Ba6SbB3S12 (P2_1/c) by PBE0 => E_f -1.57 eV atom⁻¹
Tl6SI4 (P4/mnc) by PBE0 => atomic volume 40.4 Å^3/atom [measured: volume 36.69 Å³/atom (293 K, diffraction)]
Rb2CuVS4 (Fddd) by BLYP => atomic volume 30.1 Å^3/atom [measured: volume 26.55 Å³/atom (293 K, diffraction)]
Sn4As3 (R-3m) by DFT (LDA) (remark: without LO-TO splitting) => highest optical phonon frequency at Γ 168 1/cm [measured: Sn4As3 (R3m): highest zone-centre phonon 178 cm⁻¹ (single crystal, polarized Raman)]